Computed values

[PET-OMAD-S (machine-learned potential)] WMo6 (C2/m): bulk modulus = 264 GPa
[DFT-PBE] BaSrF2Cl2 (Imma): bulk modulus = 42 GPa
[DFT-PBE] GeSiO4 (C2221): bulk modulus = 20 GPa
[MACE-MPA-0 (machine-learned potential)] Ba2WTeO8 (I-4): bulk modulus = 58 GPa
[SevenNet-0 (machine-learned potential)] Ta2WMo (Immm): bulk modulus = 243 GPa
[DFT-PBE] AlGaAs2 (P4/mmm): bulk modulus = 79 GPa
[PET-OMat-S (machine-learned potential)] W3Pd3SiGe2 (P-6): bulk modulus = 192 GPa
[DFT-PBEsol] Al2PSb (P3m1): bulk modulus = 65 GPa
[MEAM (force field)] CoCu5 (P2/m): bulk modulus = 156 GPa
[DFT-r2SCAN] CsRbSnCl6 (F-43m): bulk modulus = 13 GPa
[SevenNet-0 (machine-learned potential)] Y3AlIn2N6 (P3m1): bulk modulus = 115 GPa
[vdW-DF2] cubic BaSnO3: bulk modulus = 103 GPa [expt.: bulk modulus 145.8 GPa (polycrystal, 95% dense, ultrasonic pulse-echo)]